demicheleite-(Br) (bismuth sulfide bromide)
functional: vdW-DF2
E_f: -0.59 eV atom⁻¹
lab value: formation enthalpy = -168 kJ/mol (give or take 0.02, at 298 K, from decomposition pressures)